Simulation summary

| formula | space group | case | theory | remark | result | measured |
|---|---|---|---|---|---|---|
| SrSnO3 | P21/m | H substituting for O (site 2 of 3), 1 in 18 | DFT-HSE06 | - | theoretical widest gap near the Fermi level 1.941 eV; theoretical gap between filled and empty levels 1.328 eV; net spin moment of the cell 1 μB; largest spin moment on one atom 0.200 μB | undoped SrSnO3 (Pnma): band gap 4.16 eV |
| BeZnSi$_{2}$As$_{4}$ | I$\bar{4}$ | - | HSEsol | - | theoretical widest gap near the Fermi level 1.706 eV; theoretical gap between filled and empty levels 1.706 eV | - |
| NaCl-type AgCl | - | Te$_{Cl}$ defect, Te doping level: 12.5% | TASK | - | theoretical widest gap near the Fermi level 1.544 eV; theoretical gap between filled and empty levels 0.000 eV | undoped AgCl (Fm-3m): band gap 3.25 eV (0 K, indirect) |
| Lu$_{2}$GeSiO$_{7}$ | Cm | V$_{O}$[0] defect (site 3 of 5), cell size N$_{atoms}$ = 33 | RS-DDH | - | theoretical widest gap near the Fermi level 6.578 eV; theoretical gap between filled and empty levels 6.578 eV | - |
| Rb$_{2}$PdF$_{2}$Cl$_{2}$ | Pmm2 | Cs$_{Rb}$ defect (site 2 of 2), on 1 of 8 sublattice sites | DFT-PBEsol | - | theoretical widest gap near the Fermi level 1.703 eV; theoretical gap between filled and empty levels 1.600 eV | - |
| Cd2Si2PAs3 | C2 | - | revM11 | - | theoretical widest gap near the Fermi level 5.875 eV; theoretical gap between filled and empty levels 5.875 eV | - |
| 2H delafossite AgAlO$_{2}$ | - | As$_{Al}$ defect, As doping level: 25% | r2SCANh | - | theoretical widest gap near the Fermi level 1.675 eV; theoretical gap between filled and empty levels 1.675 eV | undoped AgAlO2 (β, cristobalite type): band gap 2.95 eV |
| MgCd$_{6}$SeTe$_{6}$ | R3m | Zn$_{Cd}$ defect (site 4 of 6), Zn doping level: 16.7% | TASK | - | theoretical widest gap near the Fermi level 1.965 eV; theoretical gap between filled and empty levels 1.965 eV | - |
| MgHg2STe2 | Cm | neutral Hg-on-Mg antisite, 36-atom cell | DFT-HSE06 | - | theoretical widest gap near the Fermi level 0.704 eV; theoretical gap between filled and empty levels 0.704 eV | - |
| CsLaCdTe$_{3}$ | Cmcm | - | DFT-HSE06 | - | theoretical widest gap near the Fermi level 2.500 eV; theoretical gap between filled and empty levels 2.500 eV | - |
| α-PbO2-type SnO2 | Pbcn | H substituting for O, 1 in 16 | BEEF-vdW | - | theoretical widest gap near the Fermi level 1.419 eV; theoretical gap between filled and empty levels 0.000 eV | SnO2 (Pbcn): band gap 3.74 eV (film, optical transmission) |
| In$_{2}$SnTeO$_{8}$ | Cmmm | Al$_{Sn}$ defect, on 1 of 4 sublattice sites | r2SCAN0 | - | theoretical widest gap near the Fermi level 2.052 eV; theoretical gap between filled and empty levels 1.171 eV; net spin moment of the cell 1 μB; largest spin moment on one atom 0.333 μB | - |
| pyrite-type GeN$_{2}$ | - | - | r2SCAN+D3(BJ)-ATM | - | theoretical widest gap near the Fermi level 3.033 eV; theoretical gap between filled and empty levels 3.033 eV | - |
| HP2-SiS$_{2}$ | - | Bi$_{Si}$ defect (site 1 of 3), on 1 of 12 sublattice sites | HSE12s | doubtful: a missing or small moment may come from starting with too little spin, or none | theoretical widest gap near the Fermi level 2.276 eV; theoretical gap between filled and empty levels 0.000 eV; net spin moment of the cell 0.000 μB; largest spin moment on one atom 0.000 μB | - |
| Be2Zn3SSe4 | Cm | - | DFT-HSE06 | - | theoretical widest gap near the Fermi level 3.304 eV; theoretical gap between filled and empty levels 3.304 eV | - |
| Ca3GeS4 | Pmm2 | Te substituting for S (next to 2 Ca and 4 Ge), 1 in 16 | DFT (LDA) | - | theoretical widest gap near the Fermi level 1.309 eV; theoretical gap between filled and empty levels 1.309 eV | - |